First-principles data

formula, symmetry, system, theory, remark, result, experimental value
Cd3S2Se, P31m, -, DFT (PBEsol), -, volume per atom 25.9 Å³ per atom, -
rhombohedral Ba2F3Cl, "R3m, No. 160", -, SevenNet-0 (machine-learned potential), -, lowest optical-branch frequency at the BZ center (negative for an imaginary mode) 50.05 1/cm, -
monoclinic ordered In0.5Ga0.5N, "Cm, No. 8", -, GLLB-SC, -, electron effective mass m* 0.10 mₑ, -
rhombohedral ordered GeS0.5Se0.5, "R-3m, No. 166", -, rev-vdW-DF2, -, "Hill-averaged shear modulus GH 46.93 GPa; Hill Young's modulus EH 112.8 GPa; structural energy difference relative to the Amm2 form -14.10 meV atom⁻¹; Poisson's ratio νH in the Hill approximation 0.202; speed of sound (longitudinal, polycrystalline) 4.987 km s⁻¹; transverse elastic wave velocity in the polycrystal 3.049 km s⁻¹", -
GaAlPSb, Pmm2, +1% biaxial strain in the (010) plane, r2SCAN meta-GGA, -, "strain energy Es 2.215 meV atom⁻¹; average in-plane normal stress (+ tensile, − compressive) 1.430 GPa", -
CuAu-type NiPt, -, magnetic moments reversed on every other (001) plane, DFT-LDA, -, computed band gap 0.00 eV, "Pt0.5Ni0.5 (alloy, disordered fcc, Fm-3m): band gap 0 eV (a metal, no gap)"
trigonal Al2Cu, "P-3m1, No. 164", -, RPBE, -, electronic density of states near the Fermi level (within about 0.2 eV) 0.230 states/eV per atom; mean Fermi velocity ⟨vF⟩ 10.60 10⁵ m/s, -
tetragonal PbSrSn2O6, "I-42m, No. 121", -, DFT (PBE), without LO-TO splitting, top zone-centre optical mode 698 1/cm, -
monoclinic ZrPtS4, "P2/m, No. 10", -, DFT-LDA, -, hole effective mass (harmonic mean over directions) 0.533 mₑ, -
orthorhombic MnCoNi2, "Pmm2, No. 25", -3% equibiaxial strain in (001), MEAM (force field), -, "strain energy Es 15.49 meV atom⁻¹; average in-plane normal stress (+ tensile, − compressive) -7.681 GPa", -
MgZn2O3, R3, +1.6% biaxial strain in the (0001) plane, MACE-MPA-0 (machine-learned potential), -, "strain energy Es 3.914 meV atom⁻¹; average in-plane normal stress (+ tensile, − compressive) 3.080 GPa", -
monoclinic NbMoPt2, "Pm, No. 6", -2% equibiaxial strain in (001), DFT (PBEsol), -, volume per atom 15.2 Å³ per atom, -
trigonal CoPt2Ni, "P3m1, No. 156", -, DFT-LDA, -, magnetic moment per atom 0.79 μ_B/atom, -
rhombohedral Co2PCl, "R3m, No. 160", 4 GPa, rev-vdW-DF2, -, dilatation ΔV/V -7.584 %, -
anatase-type ZrO2, I41/amd, -, GW (G0W0 from PBE), -, computed band gap 5.72 eV, ZrO2 (P21/c): band gap 5.5 eV
CdZnSc4O8, F-43m, -, DFT (PBEsol), -, density ρ 4.652 g/cm^3; mean distance to the closest neighbouring atom 2.077 Å; unit-cell edge length a 8.851 Å; avg. NN distance at the Sc site (6 neighbors) 2.110 Å, -